Formula; Symmetry; Case; measured; Functional; Remark; Result
Li2Ca2NdYF12; No. 1; -; -; r²SCAN0; -; volume 12.1 Å³ per atom
GdCd4O(BO3)3; No. 8; -; volume = 12.04 Å³/atom (293 K, diffraction); r²SCAN; -; volume 12.0 Å³ per atom
SnSe; No. 198; -; SnSe (orthorhombic distorted rock salt, Pnma): density = 6.18 g/cm³ (300 K); vdW-DF3-opt2; -; "density 5.70 g/cm³; energy above competing phases 92 meV/atom"
Sc2ZrS4; No. 65; -; -; r²SCAN+rVV10; -; "shear modulus 56 GPa; Young's modulus 137 GPa"
CsGaPo2; No. 15; -; -; r²SCAN+rVV10; -; volume 41.9 Å³ per atom
ZrNbFe2Co2Ga2; No. 115; double counting: fixed, bands: r2scan, kelvin: 600; -; r²SCAN+DMFT at 600 K with a fixed double counting, paramagnetic; -; "paramagnet's gap by DMFT 0.0 eV; paramagnet's largest lasting local moment along one axis by DMFT 0.44 μB; largest instantaneous local moment along one axis by DMFT 1.71 μB"
Mg2Pd2H; No. 64; (221) surface plane; -; r²SCAN; -; work function 4.06 eV
cubic perovskite PbZrO3; -; -; density = 7.9826 g/cm³ (cubic perovskite, 520 K, X-ray density from lattice constant); r²SCAN; -; "density 7.99 g/cm³; energy above competing phases 92 meV/atom; cohesive energy 6.06 eV/atom"
Fe3TaSe5; No. 156; -; -; r²SCAN+rVV10; -; "density 6.52 g/cm³; energy above competing phases 138 meV/atom; cohesive energy 4.50 eV/atom; states at Fermi level 0.42 per eV per atom"
Cu3ScO6; No. 186; -; -; r²SCAN; -; formation energy -1.38 eV per atom
ScIrSi; No. 62; -; -; the RPA on formation and cohesion (on r²SCAN's orbitals); -; "formation energy by the RPA -1.14 eV per atom; cohesive energy by the RPA 6.36 eV per atom"
K3SnOF5; P21; -; -; r²SCAN; -; volume 17.4 Å³ per atom
CaY2Fe3C6; Amm2; -; -; r²SCAN; -; computed band gap 0.00 eV
Sc4Si3; No. 62; -; -; r²SCAN; the magnetic order is undecided; magnetic moment 0.11 μB per atom
CaNi4P2; P42/mnm; (100) surface, no spin; -; r²SCAN; -; work function 2.71 eV
MnFeF5; No. 14; (10-2) surface plane; -; r²SCAN+U; -; surface energy 0.43 J/m²
ScInN2; P2/m; -; -; r²SCAN; -; formation energy -0.96 eV per atom
Si7C; P-43m; -; -; r²SCAN; -; magnetic moment 0.00 μB per atom
Cu3Cr2F17; P-1; -; -; r²SCAN+U+rVV10; -; "shear modulus 13 GPa; Young's modulus 35 GPa"
YThCrCoSi4; Pmmn; -; -; r²SCAN; -; formation energy -0.68 eV per atom
ZrVO3; No. 148; -; -; r²SCAN+U; -; "largest atomic moment 2.20 μB; magnetisation 0.00 T; lead of parallel spins over the best other order -114 meV per magnetic atom"
CoAl2Si; No. 139; -; -; r²SCAN; -; formation energy -0.27 eV per atom
Cs3K7BaSb4; R3m; -; -; r²SCAN; -; volume 42.1 Å³ per atom
CuCrO2; R-3m; -; -; HSE; -; magnetic moment 0.00 μB per atom
ordered Mg0.5Zn0.5O; No. 156; -; Mg0.5Zn0.5O (alloy): band gap = 4.5 eV (film); HSE; -; computed band gap 3.54 eV
ZnNiSb2O5; No. 1; -; -; r²SCAN+U+rVV10; -; computed band gap 2.19 eV
Sr4SnO5; No. 2; -; -; r²SCAN; -; volume 17.4 Å³ per atom
K2ZnSb2Te5; No. 11; -; -; HSEsol; -; "computed least direct gap 1.71 eV; computed band gap with spin-orbit coupling 1.24 eV; density 4.90 g/cm³; energy above competing phases 29 meV/atom"
Ni2ScNbO6; No. 2; -; -; r²SCAN+U; -; formation energy -2.53 eV per atom
V2(PO4)F; No. 141; -; -; r²SCAN+U; -; magnetic moment 0.00 μB per atom
SnGe5Si; No. 9; -; -; r²SCAN; -; "density 5.06 g/cm³; energy above competing phases 31 meV/atom; cohesive energy 3.87 eV/atom"
Zn3TeSe2; No. 44; -; -; r²SCAN+rVV10; -; bulk modulus 62 GPa